crystal	space group	system	method	result	experiment
ZrTiVN3	P3m1	+2.4% biaxial strain in the (0001) plane	DFT-PBEsol	density of states within about 0.2 eV of the Fermi level 0.539 states/eV per atom; energy relative to the unstrained cell 16.01 meV/atom; mean in-plane stress, positive in tension 10.29 GPa	-
MgInSnSb	P4mm	-	TM	density of states within about 0.2 eV of the Fermi level 0.395 states/eV per atom; mean Fermi velocity 9.613 10⁵ m/s	-
WIr	Cmmm	+4.5% shear strain between [001] and [100]	DFT-PBEsol	density of states within about 0.2 eV of the Fermi level 0.725 states/eV per atom; mean Fermi velocity 4.320 10⁵ m/s; energy relative to the unstrained cell 16.78 meV/atom; shear stress 7.971 GPa	-
tetragonal Co2B (dicobalt boride)	#140	at 7.5 GPa	DFT-HSE06	density of states within about 0.2 eV of the Fermi level 0.186 states/eV per atom; spin polarisation near the Fermi level -21.72 %; largest spin moment on one atom 1.637 μB	Co2B (tetragonal I4/mcm) at ambient pressure: ordered moment = 0.76 μB (for Co, magnetization)
Cu6Si	R-3m	-	DFT-PBEsol	density of states within about 0.2 eV of the Fermi level 0.287 states/eV per atom; elastic constant C11 279.8 GPa; elastic constant C12 131.6 GPa; elastic constant C13 92.45 GPa; elastic constant C33 314.3 GPa; elastic constant C44 29.45 GPa	-
cubic Ni3Sn	#225	-	DFT-PBEsol	density of states within about 0.2 eV of the Fermi level 0.687 states/eV per atom; mean Fermi velocity 4.732 10⁵ m/s	-
monoclinic Sn3Se4	#12	-3% biaxial strain in the (001) plane	DFT-PBEsol	density of states within about 0.2 eV of the Fermi level 0.364 states/eV per atom; energy relative to the unstrained cell 10.09 meV/atom; mean in-plane stress, positive in tension -1.901 GPa	-
YCoSi2	Cmcm	-	DFT-PBEsol	density of states within about 0.2 eV of the Fermi level 0.498 states/eV per atom	-
simple cubic tin	-	-	DFT-r2SCAN	density of states within about 0.2 eV of the Fermi level 0.546 states/eV per atom; mean Fermi velocity 13.63 10⁵ m/s	-
tetragonal LuPt3Ge	#99	-	DFT-PBEsol	density of states within about 0.2 eV of the Fermi level 0.358 states/eV per atom; shear modulus (Hill average) 48.71 GPa; Young's modulus (Hill average) 130.7 GPa; elastic constant C11 207.0 GPa; elastic constant C12 108.3 GPa; elastic constant C13 96.47 GPa	-
cubic IrMgIn3	#221	-	DFT-PBEsol	density of states within about 0.2 eV of the Fermi level 0.449 states/eV per atom	-
orthorhombic FePt2Ni	#47	-	DFT-r2SCAN	density of states within about 0.2 eV of the Fermi level 0.754 states/eV per atom; mean Fermi velocity 3.868 10⁵ m/s; spin polarisation near the Fermi level -59.94 %; largest spin moment on one atom 3.385 μB; orbital moment of the most magnetic element 0.071 μB	-